## aleksite (PbBi2Te2S2)
HSE06 with spin-orbit coupling results
computed band gap: 0.16 eV

## V4TcAs4 [I4/m]
DFT-r2SCAN results
computed band gap: 0.00 eV

## Tl2MnCl5 [P4/mmm]
r2SCAN+U results
magnetic moment per atom: 0.00 Bohr magnetons per atom

## RbCd4As3 [R-3m]
DFT-r2SCAN results
average volume per atom: 27.3 Å^3/atom
experiment: volume = 26.70 Å³/atom (200 K, diffraction)

## CrN [P6_3mc]
DFT-PBE results
average volume per atom: 8.2 Å^3/atom
experiment: CrN (Fm-3m): volume = 8.92 Å³/atom (diffraction)

## K2CoI4 [I-42m]
DFT-r2SCAN results
heat of formation: -1.09 eV per atom

## MgAl2GeO6 [R3]
DFT-r2SCAN results
D_calc: 4.56 g cm⁻³
cohesive energy: 5.77 eV per atom

## Mn6Ir2N [P4/mmm]
DFT-r2SCAN results
remark: the magnetic order is undecided
maximum local moment m_max: 3.69 Bohr magnetons
μ_0M_s: 0.00 T
magnitude of the spin polarisation of the Fermi-level density of states: 0.0 %
ferromagnetic stabilization energy relative to the lowest competing magnetic order: -317.7 meV per magnetic atom

## CsNbCl6 [F-43m]
derived from r2SCAN and from the RPA on formation and cohesion (on PBE's orbitals) results
RPA correction to the formation energy: 0.15 eV per atom

## Rb2GeBr6 [Fm-3m]
DFT-PBE results
heat of formation: -1.10 eV per atom

## K2CrTe2 [C2/m]
r2SCAN+rVV10 results
D_calc: 3.61 g cm⁻³
decomposition energy (negative if stable): 47 meV per atom
cohesive energy: 2.99 eV per atom

## UTi2Ta2N5 [R-3m]
DFT-r2SCAN results
heat of formation: -1.59 eV per atom

## HfNiGe [P6_3mc]
DFT-r2SCAN results
magnetic moment per atom: 0.00 Bohr magnetons per atom

## Li2NiZrO4 [I-4m2]
DFT-r2SCAN results
heat of formation: -2.50 eV per atom

## Li5AlSe4 [P2_1/m]
DFT-PBE results
heat of formation: -1.19 eV per atom

## Mn2Fe3Ti3O12 [P1]
r2SCAN+U results
decomposition energy (negative if stable): 21 meV per atom

## LiVF6 [Fm-3m]
DFT-PBE results
average volume per atom: 14.4 Å^3/atom

## RbMg4BiAs2 [P4/mmm]
DFT-r2SCAN results
magnetic moment per atom: 0.00 Bohr magnetons per atom

## Li2PdF4 [I4/mmm]
DFT-r2SCAN results
average volume per atom: 11.1 Å^3/atom

## La2Ni2O5 [Imm2]
r2SCAN+U results
heat of formation: -2.47 eV per atom

## chalcopyrite AgAlS2
DFT-r2SCAN results
heat of formation: -0.92 eV per atom

## TmAgTe2 [P-3m1]
r2SCAN+rVV10 results
D_calc: 7.93 g cm⁻³
decomposition energy (negative if stable): 8 meV per atom
experiment: TmAgTe2 (trigonal, CuScS2 type, P3m1): density = 7.93 g/cm³ (X-ray)

## TiAl3-type Pd3Tl
DFT-r2SCAN results
D_calc: 13.16 g cm⁻³
cohesive energy: 3.84 eV per atom
density of states at the Fermi level: 0.33 per eV per atom

## BHS2 [P21/c], no spin
r2SCAN+rVV10 results
D_calc: 1.77 g cm⁻³
cohesive energy: 4.06 eV per atom